First-principles data

| compound | space group | system | measured | method | volume per atom [Å^3/atom] |
|---|---|---|---|---|---|
| AgZnN | P6_3/mmc, No. 194 | - | - | PET-OMat-S (machine-learned potential) | 14 |
| ordered Hg0.5Zn0.5S0.5Se0.5 | P3m1, No. 156 | - | - | DFT (r2SCAN) | 24 |
| AlB2-type TaB2 | P6/mmm | - | volume = 8.98 Å³/atom (diffraction) | SCAN | 9 |
| ordered Hg0.125Cd0.875S0.75Te0.25 | P3m1, No. 156 | -1% (0001) biaxial strain | - | PBE+D3(BJ) | 27 |
| CaSrTi2O6 | Amm2 | - | - | DFT (PBE) | 12 |
| Hf2Ti2C3N | R3m, No. 160 | -1.6% [1-100] uniaxial strain | - | PET-OMAD-S (machine-learned potential) | 11 |
| Hf4Ni7Ge6 | Im-3m | - | - | MACE-MPA-0 (machine-learned potential) | 15 |
| CuAl2Se4 | Fd-3m, No. 227 | - | - | SevenNet-l3i5 (machine-learned potential) | 21 |
| La3Ti2N3O4 | I-4m2, No. 119 | at 4 GPa | - | DFT (LDA) | 13 |
| In4Al2P3As3 | Pmm2, No. 25 | -3% (001) biaxial strain | - | DFT (PBE) | 25 |
| ordered Cd0.5Zn0.5S0.5Se0.5 | P-6m2, No. 187 | - | - | rev-vdW-DF2 | 27 |
| TaVCN | P31m, No. 157 | +1.5% [11-20] uniaxial strain | - | DFT (r2SCAN) | 10 |
| hcp osmium | - | - | volume = 13.99 Å³/atom (diffraction) | vdW-DF-cx | 14 |
| ordered Zr0.5Ti0.5SSe | P3m1, No. 156 | - | - | r2SCAN+rVV10 | 22 |
| ordered Sn0.25Si0.75 | R3m, No. 160 | +0.75% (0001) biaxial strain | - | PET-OMAD-S (machine-learned potential) | 24 |
| GeSi3C3Sn | P3m1, No. 156 | -0.5% [1-100] uniaxial strain | - | GFN1-xTB (tight binding) | 14 |
| CuZr | Cm, No. 8 | +1.6% [100] uniaxial strain | - | DFT (PBEsol) | 17 |
| Cd2Zn5S6Se | R3m, No. 160 | - | - | SevenNet-l3i5 (machine-learned potential) | 22 |
| V6AsN2 | P312, No. 149 | - | - | DFT (LDA) | 12 |
| vanadium diphosphide | P6/mmm, No. 191 | - | - | DFT (PBEsol) | 13 |
| Tl4PbTe3 | I4/mcm | +1.5% biaxial strain in the (001) plane | unstrained Tl4PbTe3 (I4/mcm): volume = 31.96 Å³/atom (diffraction) | DFT (PBEsol) | 32 |
| GaBSb2 | R3m, No. 160 | - | - | r2SCAN+D3(BJ) | 23 |
| CaMgAsI | Pmm2, No. 25 | +1.5% (001) biaxial strain | - | DFT (LDA) | 35 |
| L12 Fe3Pt | Pm-3m | +1% biaxial strain in the (001) plane | unstrained Fe3Pt (Pm-3m): volume = 12.97 Å³/atom (diffraction) | EAM (force field) | 12 |